## cubic NbC, (100) face
r2SCAN+rVV10 results
surface energy: 1.87 J m⁻²
lab value: NbC (Fm-3m): mean surface energy 2.35 J/m²

## intermetallic MnNi6Al [Fm-3m, no. 225]
r2SCAN meta-GGA results
V/N: 11.1 A^3/atom

## plutonium silicide PuSi [Pnma, no. 62]
r2SCAN meta-GGA results
highest magnetic moment on any atom: 5.08 μ_B
magnetization: 1.54 T
absolute spin polarisation at the Fermi level: 47 %
energy by which FM order is favored over the best competing order: 57 meV per magnetic atom
lab value: saturation moment per atom 0.165 μB (saturation magnetisation)

## CaGe(BO3)2 [R-3, no. 148]
r2SCAN+U, scaled to measurement results
r²SCAN+U emission energy E_em of Mn²⁺: 2.32 eV

## Ni3Fe2(SeO3)6·2H2O [P-1]
r2SCAN+U+rVV10 results
V/N: 11.8 A^3/atom

## scandium hafnium niobium carbide ScHfNb2C4 [R-3m, no. 166], (01-18) face
r2SCAN meta-GGA results
work function φ: 3.74 eV

## silver zinc indium sulfide AgZn3InS5 [P1, no. 1]
r2SCAN+rVV10 results
ρ_calc: 4.54 g/cm³
decomposition energy ΔE_d (compound minus competing phases): 13 meV per atom
cohesive energy: 3.42 eV atom⁻¹

## intermetallic SrPdGa3 [Cmcm, no. 63], (011) face
r2SCAN meta-GGA results
work function φ: 3.75 eV

## Sr2VO3 [P-3m1], neutral O vacancy, O-rich
r2SCAN+U results
defect formation enthalpy ΔH_f: 6.56 eV

## SrBiGaTiO6 [R3, no. 146]
r2SCAN+U results
magnetization M: 0.00 μ_B/atom

## petedunnite (CaZnSi2O6)
HSE06 hybrid DFT results
theoretical energy band gap: 6.15 eV

## MnPd5Si [P4/mmm], (001) surface
r2SCAN meta-GGA results
surface energy: 1.59 J m⁻²

## Be2Pb2AsP3 [C2, no. 5]
r2SCAN meta-GGA results
magnetization M: 0.00 μ_B/atom

## Sr2CuCrO3S [P4/nmm, no. 129]
r2SCAN+rVV10 results
bulk elastic modulus: 109 GPa

## barium silicide BaSi2 [I41/amd, no. 141], (101) face
r2SCAN meta-GGA results
surface energy: 0.65 J m⁻²

## FeTeSe [P213, no. 198]
r2SCAN meta-GGA results
bulk elastic modulus: 45 GPa

## barium uranium oxide Ba2U2O7 [Imma, no. 74], (110) face
r2SCAN meta-GGA results
remark: may be polar
surface energy: 0.91 J m⁻²

## intermetallic TaW3 [Immm, no. 71], (114) face
r2SCAN meta-GGA results
surface energy: 3.69 J m⁻²

## intermetallic PdAu [R-3m, no. 166], (01-12) face
RPBE results
H adsorption energy (RPBE): -0.29 eV
O adsorption energy (RPBE): 2.02 eV
RPBE adsorption energy difference E_ads(H) − E_ads(O): -2.31 eV

## intermetallic CeMn4Al8 [I4/mmm, no. 139]
r2SCAN meta-GGA results
bulk elastic modulus: 87 GPa

## Dy3U2Ru4 [C2/m]
r2SCAN meta-GGA results
remark: 4f moments left out
highest magnetic moment on any atom: 1.05 μ_B
magnetization: 0.00 T
absolute spin polarisation at the Fermi level: 0.00 %
energy by which FM order is favored over the best competing order: -11 meV per magnetic atom

## NaMg4P3 [R-3m], interstitial B
r2SCAN meta-GGA results
binding energy for single-B insertion: -2.90 eV
ΔV_rel(B_i): 21.3 Å³
change in total magnetic moment of the cell on adding one B atom: 1 μ_B

## RhZn16Sn15As24N8 [P1, no. 1]
r2SCAN meta-GGA results
formation energy per atom: -0.11 eV atom⁻¹

## gadolinium aluminum oxide Gd3AlO6 [Cmc21, no. 36], (110) face
r2SCAN+rVV10 results
ionization potential (IP): 5.13 eV